- trigonal ordered Cd<sub>0.5</sub>Zn<sub>0.5</sub>Te (P3m1), (11-20) slab, film 6.6 angstroms in thickness: HSE computed electronic band gap 2.73 eV
- wurtzite MgTe, (11-20) slab, film 11.4 angstroms in thickness: HSE06@PBE computed electronic band gap 3.44 eV; vs observed: bulk MgTe (β, wurtzite, P63mc): band gap = 3.49 eV (direct)
- monoclinic ordered Cd<sub>0.5</sub>Hg<sub>0.5</sub>Cl<sub>2</sub> (C2/m), two-dimensional structure, 1-layer: HSEsol computed electronic band gap 3.96 eV
- InGa3O6 (Cm): PBE+D3(BJ) computed electronic band gap 1.59 eV; vs observed: (In0.25Ga0.75)2O3 (alloy): band gap = 4.55 eV (PLD film)
- tetragonal PdAu<sub>2</sub> intermetallic (I4/mmm): WC computed electronic band gap 0.00 eV
- rhombohedral ordered In<sub>0.4</sub>Al<sub>0.6</sub>As (R3m): GGA-PBE computed electronic band gap 0.77 eV
- wurtzite InSb (P6<sub>3</sub>mc), (11-20) slab, film 6.8 angstroms in thickness: DFT-LDA computed electronic band gap 0.59 eV; vs observed: bulk InSb (F-43m): band gap = 0.17 eV (298 K)
- tetragonal TaTiRu<sub>2</sub> intermetallic (P4/mmm): PW91 computed electronic band gap 0.00 eV
- orthorhombic GeSc<sub>2</sub>SeTe<sub>3</sub> (Imm2), (1 0 0) slab, film 8.6 angstroms in thickness: GGA-PBE computed electronic band gap 0.38 eV
- rhombohedral ZnIn<sub>2</sub>S<sub>4</sub> (R3m): DFT-LDA computed electronic band gap 0.44 eV; vs observed: band gap = 2.86 eV (single crystal, optical absorption at room temperature)
- trigonal FeCoNi intermetallic (P3m1), (11-20) slab, film 5.0 angstroms in thickness: GGA-PBE computed electronic band gap 0.00 eV
- indium oxide In<sub>2</sub>O<sub>3</sub>, (0001)-cut slab, around 10 angstroms thick, outermost indium swapped out for yttrium: GGA-PBEsol computed electronic band gap 1.87 eV